Experimentally, Si (Fd-3m) has a shear modulus of 66.5 GPa, a Young's modulus of 160 GPa (roughly), a Poisson's ratio of 0.23 (substrate), a C11 of 166 GPa (cubic, single crystal, 298 K), a C12 of 63.9 GPa (diamond cubic, single crystal, 300 K, picosecond acoustics phonon imaging) and a C13 of 67.4 GPa (single crystal, sample axes, axes 1 and 2 not cube axes, laser ultrasonics group velocity). Calculations on diamond cubic Si (Fd-3m, No. 227) with r2SCAN+D4 yield an isotropic shear modulus of 68.9 GPa, an isotropic Young's modulus of 168 GPa, an isotropic Poisson's ratio of 0.216, an elastic constant C11 of 169 GPa, an elastic constant C12 of 62.9 GPa and an elastic constant C13 of 62.9 GPa.
As measured, Cu3SbSe4 (I-42m) has a shear modulus of 19 GPa (298 K), a Young's modulus of 53 GPa (298 K) and a Poisson's ratio of 0.3 (polycrystal, 96.6% dense, 295 K, from measured sound velocities). With OFR2, we obtain for permingeatite (Cu3SbSe4) an isotropic shear modulus of 21.9 GPa, an isotropic Young's modulus of 59.3 GPa, an isotropic Poisson's ratio of 0.355, an elastic constant C11 of 88.7 GPa, an elastic constant C12 of 60.3 GPa and an elastic constant C13 of 58.2 GPa.
With revTPSS, we obtain for Bi2PbS4 (Pnma, No. 62) an isotropic shear modulus of 26.9 GPa, an isotropic Young's modulus of 69.2 GPa, an isotropic Poisson's ratio of 0.284, an elastic constant C11 of 81.1 GPa, an elastic constant C12 of 36.5 GPa and an elastic constant C13 of 31.5 GPa.
Experiment gives V2AlC (P63/mmc) a shear modulus of 116 GPa, a Young's modulus of 235 GPa and a Poisson's ratio of 0.2 (211 MAX phase). Calculations on V2AlC MAX phase (P63/mmc) with RPBE yield an isotropic shear modulus of 128 GPa, an isotropic Young's modulus of 305 GPa, an isotropic Poisson's ratio of 0.190, an elastic constant C11 of 324 GPa, an elastic constant C12 of 68.2 GPa and an elastic constant C13 of 95.4 GPa.
When LaPdBi (F-43m) is measured, the Young's modulus is 83 GPa (half-Heusler, polycrystal, PEM). Calculations on LaPdBi (F-43m) with r²SCAN yield an isotropic shear modulus of 34.6 GPa, an isotropic Young's modulus of 90.0 GPa, an isotropic Poisson's ratio of 0.301, an elastic constant C11 of 133 GPa, an elastic constant C12 of 46.5 GPa and an elastic constant C13 of 46.5 GPa.
With HSE, we obtain for hexagonal MnHoO3 (P63cm, No. 185) an isotropic shear modulus of 82.6 GPa, an isotropic Young's modulus of 214 GPa, an isotropic Poisson's ratio of 0.295, an elastic constant C11 of 241 GPa, an elastic constant C12 of 116 GPa and an elastic constant C13 of 133 GPa.
In experiments on InP (F-43m), the shear modulus is 36.5 GPa (zincblende, isotropic polycrystal average), the Young's modulus is 89 GPa, the Poisson's ratio is 0.292 (isotropic average of measured elastic constants), the C11 is 101.1 GPa (zincblende, 300 K) and the C12 is 57.6 GPa (cubic ZnS structure). Calculations on cubic InP (F-43m, No. 216) with vdW-DF2 yield an isotropic shear modulus of 27.3 GPa, an isotropic Young's modulus of 68.6 GPa, an isotropic Poisson's ratio of 0.257, an elastic constant C11 of 71.2 GPa, an elastic constant C12 of 34.8 GPa and an elastic constant C13 of 34.8 GPa.
When EuSe (Fm-3m) is measured, the C11 is 116 GPa (cubic, 77 K) and the C12 is 12 GPa (cubic, 77 K). With r²SCAN, we obtain for rocksalt EuSe an isotropic shear modulus of 34.4 GPa, an isotropic Young's modulus of 83.1 GPa, an isotropic Poisson's ratio of 0.209, an elastic constant C11 of 123 GPa, an elastic constant C12 of 9.9 GPa and an elastic constant C13 of 9.9 GPa.
Experiment gives Ba (Im-3m) a shear modulus of 4.9 GPa (bcc), a Young's modulus of 12.4 GPa (BCC, 298 K), a Poisson's ratio of 0.28 (bcc), a C11 of 12.6 GPa (single crystal) and a C12 of 8 GPa (single crystal). With vdW-DF3-opt2, we obtain for Ba-I an isotropic shear modulus of 6.13 GPa, an isotropic Young's modulus of 15.2 GPa, an isotropic Poisson's ratio of 0.237, an elastic constant C11 of 12.9 GPa, an elastic constant C12 of 8.0 GPa and an elastic constant C13 of 8.0 GPa.
In experiments on GaCuTe2 (I-42d), the Young's modulus is 60.4 GPa (chalcopyrite, ultrasound). With vdW-DF2, we obtain for chalcopyrite GaCuTe2 (I-42d, No. 122) an isotropic shear modulus of 19.1 GPa, an isotropic Young's modulus of 48.7 GPa, an isotropic Poisson's ratio of 0.272, an elastic constant C11 of 52.1 GPa, an elastic constant C12 of 27.6 GPa and an elastic constant C13 of 27.4 GPa.
When CaGeO3 (Pnma) is measured, the shear modulus is 109.5 GPa (ultrasonic interferometry with synchrotron X-rays). Calculations on orthorhombic CaGeO3 perovskite with r²SCAN yield an isotropic shear modulus of 116 GPa, an isotropic Young's modulus of 292 GPa, an isotropic Poisson's ratio of 0.255, an elastic constant C11 of 341 GPa, an elastic constant C12 of 127 GPa and an elastic constant C13 of 113 GPa.
In experiments on NaBr (Fm-3m), the shear modulus is 11.4 GPa, the Young's modulus is 29 GPa, the Poisson's ratio is 0.264 (NaCl structure, polycrystal, 298 K, Voigt-Reuss-Hill average of single-crystal constants, from single-crystal elastic constants), the C11 is 41.1 GPa and the C12 is 9.7 GPa (rock-salt, single crystal, 293 K). Calculations on rock-salt NaBr (Fm-3m) with HSE06+D3 yield an isotropic shear modulus of 15.1 GPa, an isotropic Young's modulus of 37.8 GPa, an isotropic Poisson's ratio of 0.252, an elastic constant C11 of 57.6 GPa, an elastic constant C12 of 9.3 GPa and an elastic constant C13 of 9.3 GPa.
With r²SCAN, we obtain for W5B21 (P63/m, No. 176) an isotropic shear modulus of 257 GPa.
Experimentally, ZrCoSb (F-43m) has a Young's modulus of 207 GPa (half-Heusler, polycrystal, spark plasma sintered, PEM). With B3LYP, we obtain for half-Heusler ZrCoSb (F-43m) an isotropic shear modulus of 79.0 GPa, an isotropic Young's modulus of 199 GPa, an isotropic Poisson's ratio of 0.257, an elastic constant C11 of 268 GPa, an elastic constant C12 of 70.6 GPa and an elastic constant C13 of 70.6 GPa.
With rVV10, we obtain for NaCl-type YbSe an isotropic shear modulus of 39.2 GPa, an isotropic Young's modulus of 94.8 GPa, an isotropic Poisson's ratio of 0.208, an elastic constant C11 of 139 GPa, an elastic constant C12 of 11.7 GPa and an elastic constant C13 of 11.7 GPa.
With revPBE, we obtain for chalcopyrite-type ZnSiP2 an isotropic shear modulus of 52.7 GPa, an isotropic Young's modulus of 130 GPa, an isotropic Poisson's ratio of 0.229, an elastic constant C11 of 130 GPa, an elastic constant C12 of 51.8 GPa and an elastic constant C13 of 57.0 GPa.